First-principles data

With r2SCAN, we obtain for barium chromate(V) (Ba3Cr2O8) [R-3m] (under biaxial strain of +0.75% in the (10-10) plane) a unit cell dimension a of 5.723 Å, a unit-cell edge length c of 21.54 Å, a density of 5.213 g/cc, a mean nearest-neighbour distance of 1.923 Å, a d_min(Ba–first shell) of 2.638 Å and a maximum distance from Ba to its first-shell neighbors of 2.945 Å. In the lab, unstrained Ba3Cr2O8 (hexagonal, R-3m) shows a density of 5.25 g/cm³ (298 K). In the lab, unstrained Ba3Cr2O8 (R-3m) shows a = 5.745, c = 21.388 Å (296 K, diffraction).
Calculations on Ag3Y4Zn [P4/mmm] (under biaxial strain of +1% in the (001) plane) with r2SCAN yield a unit cell dimension a of 3.644 Å, a unit-cell edge length c of 14.28 Å, a density of 6.519 g/cc, a mean nearest-neighbour distance of 3.127 Å, a d_min(Y–first shell) of 3.101 Å and a maximum distance from Y to its first-shell neighbors of 3.644 Å.
Calculations on Ir2CuAl4 [R-3m] (+1.5% biaxial strain in the (0001) plane) with r2SCAN yield a unit cell dimension a of 4.275 Å, a unit-cell edge length c of 19.77 Å, a density of 8.850 g/cc, a mean nearest-neighbour distance of 2.508 Å, a d_min(Ir–first shell) of 2.493 Å and a maximum distance from Ir to its first-shell neighbors of 2.901 Å.
Calculations on PuSe2 [P4/nmm] (+1% biaxial strain in the (001) plane) with PBEsol yield a unit cell dimension a of 4.080 Å, a unit-cell edge length c of 8.012 Å, a density of 10.01 g/cc, a mean nearest-neighbour distance of 2.912 Å, a d_min(Se–first shell) of 2.885 Å and a maximum distance from Se to its first-shell neighbors of 3.009 Å.
With r²SCAN+D3(BJ), we obtain for C34H30N4S2 [P-1] a unit cell dimension a of 4.527 Å, a lattice parameter b of 9.112 Å, a unit-cell edge length c of 16.89 Å, a density of 1.379 g/cc, a mean nearest-neighbour distance of 1.175 Å and a d_min(H–first shell) of 1.080 Å.
Calculations on Sb2Se2Te [R-3m] (-2% [0001] uniaxial strain) with HSE06+D3 yield a unit cell dimension a of 4.102 Å, a unit-cell edge length c of 29.11 Å, a density of 6.214 g/cc, a mean nearest-neighbour distance of 2.857 Å, a d_min(Te–first shell) of 3.122 Å and a maximum distance from Te to its first-shell neighbors of 3.122 Å. As measured, unstrained Sb2Se2Te (tetradymite type, R-3m) has a = 4.115 Å.
With r²SCAN+D3(BJ), we obtain for HfSe10Sn4 [P-3m1] (under biaxial strain of -0.5% in the (0001) plane) a unit cell dimension a of 3.789 Å, a unit-cell edge length c of 31.26 Å, a density of 6.165 g/cc, a mean nearest-neighbour distance of 2.696 Å, a d_min(Hf–first shell) of 2.673 Å and a maximum distance from Hf to its first-shell neighbors of 2.673 Å.
With r2SCAN, we obtain for AlIn4PSb4 [Imm2] a unit cell dimension a of 4.461 Å, a lattice parameter b of 22.58 Å, a unit-cell edge length c of 6.309 Å, a density of 5.248 g/cc and a mean nearest-neighbour distance of 2.679 Å.
Calculations on GaInSSe [Pmn2_1] (under biaxial strain of +1% in the (001) plane) with r2SCAN yield a unit cell dimension a of 3.903 Å, a lattice parameter b of 4.944 Å, a unit-cell edge length c of 10.29 Å, a density of 4.942 g/cc, a mean nearest-neighbour distance of 2.444 Å and a d_min(S–first shell) of 2.396 Å.
With r2SCAN, we obtain for BaMgZn2 [R3m] (+2% [0001] uniaxial strain) a unit cell dimension a of 4.489 Å, a unit-cell edge length c of 19.16 Å, a density of 4.356 g/cc, a mean nearest-neighbour distance of 2.882 Å, a d_min(Zn–first shell) of 2.592 Å and a maximum distance from Zn to its first-shell neighbors of 2.793 Å.
Calculations on Ge6Ta2Ti [C222] with r2SCAN yield a unit cell dimension a of 4.935 Å, a lattice parameter b of 8.573 Å, a unit-cell edge length c of 6.765 Å, a density of 9.810 g/cc, a mean nearest-neighbour distance of 2.656 Å and a d_min(Ge–first shell) of 2.648 Å.
With HSE06, we obtain for CuGa4AlTe8 [P-42m] (-1.5% uniaxial strain along [001]) a unit cell dimension a of 5.965 Å, a unit-cell edge length c of 11.86 Å, a density of 5.469 g/cc, a mean nearest-neighbour distance of 2.610 Å, a d_min(Al–first shell) of 2.631 Å and a maximum distance from Al to its first-shell neighbors of 2.631 Å.